DFT results

Crystal & Symmetry & Method & Result & measured \\
\hline
monoclinic Al$_{3}$BO$_{6}$ & P2$_{1}$ & HSE06 & computed minimum vertical gap between the valence and conduction bands 7.77 eV & - \\
Hg2O & P-1 & r2SCAN+rVV10 & formation energy per atom -0.28 eV atom⁻¹ & - \\
Ti3CN & Imm2 & r2SCAN & modulus of elasticity in shear 142 GPa; elastic modulus (E) 344 GPa & - \\
chalcopyrite BeCN$_{2}$ & - & r2SCAN & V/N 6.1 A^3/atom & - \\
hexagonal K$_{2}$Na$_{2}$Au$_{3}$ & P6/mmm & PBE & V/N 26.3 A^3/atom & - \\
orthorhombic BeMoO$_{4}$ & C222$_{1}$ & r2SCAN+U & V/N 19.3 A^3/atom & - \\
AlReTcO6 & P42nm & r2SCAN & formation energy per atom -2.13 eV atom⁻¹ & - \\
VSbO4 & I41md & r2SCAN & formation energy per atom -2.08 eV atom⁻¹ & - \\
orthorhombic Li$_{7}$Si$_{2}$O$_{6}$(AsO$_{4}$) & Pmn2$_{1}$ & r2SCAN & total magnetic moment per atom 0.00 μB per atom & - \\
trigonal Mn$_{3}$Si$_{2}$O$_{5}$(OH)$_{4}$ & P31m & r2SCAN+U+rVV10 & ρ 3.27 g/cc; decomposition energy ΔE$_{d}$ (compound minus competing phases) 26 meV/atom & - \\
rhombohedral Ti$_{3}$TaP$_{4}$ & R3m & r2SCAN & V/N 15.6 A^3/atom & - \\
W4Re2C5 & R-3m & r2SCAN & V/N 10.7 A^3/atom & - \\
CrPt3 & P63/mmc & r2SCAN & V/N 14.9 A^3/atom & CrPt3 (Pm-3m): volume = 14.52 Å³/atom (diffraction) \\
hexagonal YbAuGe & P6$_{3}$/mmc & r2SCAN & formation energy per atom -0.79 eV atom⁻¹ & - \\
monoclinic Mn$_{3}$Br$_{8}$ & C2/m & r2SCAN+U+rVV10 & total magnetic moment per atom 1.18 μB per atom & - \\
RhHgPb & P4/mbm & PBEsol, fully quasi-harmonic & PBEsol orientation-averaged coefficient of linear thermal expansion α at 300 K in the full quasiharmonic approximation 14.4 ppm/°C & - \\